Simulation summary

Within GGA-PBE, the (11-20) surface of sodium bismuth sulfide (NaBiS₂) (space group R-3m) (slab thickness = 4.1 Å) is found to have a mean NN distance of 2.589 Å, a slab thickness between the outermost nuclei of 1.696 Å and a shortest interatomic distance of 2.537 Å. The (11-20) surface of ordered Mg₀.₅Zn₀.₅Te (space group R3m) (slab thickness = 6.6 Å) was studied in MACE-MPA-0+D3(BJ) (machine-learned potential), where its surface energy σ equals 0.4 J/m^2. The N_C defect (next to 6 Mo) in ordered Ta₀.₅Nb₀.₅MoC (space group P3m1) (x_N = 25%) was studied in GGA-PBEsol, where its DOS near E_F (about ±0.4 eV) equals 0.479 states/eV per atom. A sheet of PtSeTe (space group P3m1) (3-layer-thick film) was studied in GGA-PBEsol (remark: doubtful), where its work function Φ equals 5.2 eV. AgSbSeTe (space group I-4m2) was studied in GGA-PBEsol, where its E_f equals -0.1 eV/atom. Sb substituting for As in BaCu2PAs (space group I4mm) (1 in 5) was studied in GGA-PBEsol, where its lattice constant a equals 4.118 Å, its c equals 11.58 Å, its average of the 4 shortest interatomic distances from the doping site equals 2.622 Å and its ΔV_atom/V_atom equals 1.733 %. Within PET-OMat-S (machine-learned potential), GeNi₇PtSi₃ (space group Pm) is found to have a Hill shear modulus of 40.68 GPa, a VRH Young's modulus of 112.9 GPa, a frequency of the highest optical mode at Γ in the computed cell of 411.3 cm^-1, a Poisson's ratio (Voigt–Reuss–Hill average) of 0.388, a polycrystalline P-wave velocity of 4.972 km s⁻¹ and a transverse sound velocity v_t of the polycrystalline aggregate of 2.131 km s⁻¹. A (110) film of silver gallium sulfide (AgGaS₂) (~8 Å thick, indexed on the ordered crystal's axes, outermost S replaced by Te) was studied in HSE06 hybrid DFT, where its calculated minimum direct band gap equals 2.617 eV. The (100) surface of ordered Mo₀.₅W₀.₅Si₂ (space group P4/nmm) (slab thickness = 9.7 Å) was studied in GGA-PBE, where its surface energy σ equals 2.6 J/m^2. 2H-CuGaO2 (space group P63/mmc) was studied in MACE-MPA-0 (machine-learned potential), where its V/N equals 11 Å³/atom. As measured, CuGaO2 (R-3m) has a volume of 11.32 Å³/atom (diffraction). Within GGA-PBEsol, the (11-20) surface of ClFSr (space group P6₃/mmc) (slab thickness = 8.2 Å) is found to have a valence band maximum below the vacuum level of 6.8 eV. The (001) surface of NiPdSi₂ (space group P2₁) (slab thickness = 4.6 Å) was studied in r2SCAN meta-GGA (remark: doubtful: it includes the strain energy of another functional's geometry), where its surface energy σ equals 0.7 J/m^2.